Computed values

GaSe (C2/m) / r2SCAN+D3(BJ) (remark: doubtful) / volume: 25.1 Å³ per atom; vs measured: GaSe (P63/mmc): volume 24.13 Å³/atom (diffraction)
rock-salt LiH, [111] axis strained uniaxially by -1.6% / PBEsol+D3(BJ) / static dielectric constant: 12.7; vs measured: unstrained LiH (Fm-3m): static permittivity 12.9 (table mostly at 300 K)
Mg2CdZnSe4 (Pm) / PET-OMat-S (machine-learned potential) (remark: without LO-TO splitting) / highest zone-center phonon: 297 cm⁻¹
SrTiNi2Zn (Amm2), -1% (001) biaxial strain / r2SCAN / longest distance from Sr to its first shell of neighbours: 3.400 Å / strain normal to the (001) plane: 1.042 %
W4SeS7 (Cm), -3% (100) biaxial strain / GFN1-xTB (tight binding) (remark: doubtful: it relaxed to a cell whose proportions differ from the given one's by over 8%) / volume: 16.4 Å³ per atom
SrZrO3 (Imma) / rev-vdW-DF2 (remark: doubtful) / hole mass (harmonic mean over directions): 2.228 m_e
Tl2Ga2Se3Te (P3m1) / PBE+D3(BJ) / volume: 28.5 Å³ per atom
alpha-Si3N4, -1.5% (11-20) biaxial strain / PBEsol / volume: 10.3 Å³ per atom; vs measured: unstrained Si3N4 (P31c): volume 10.49 Å³/atom (diffraction)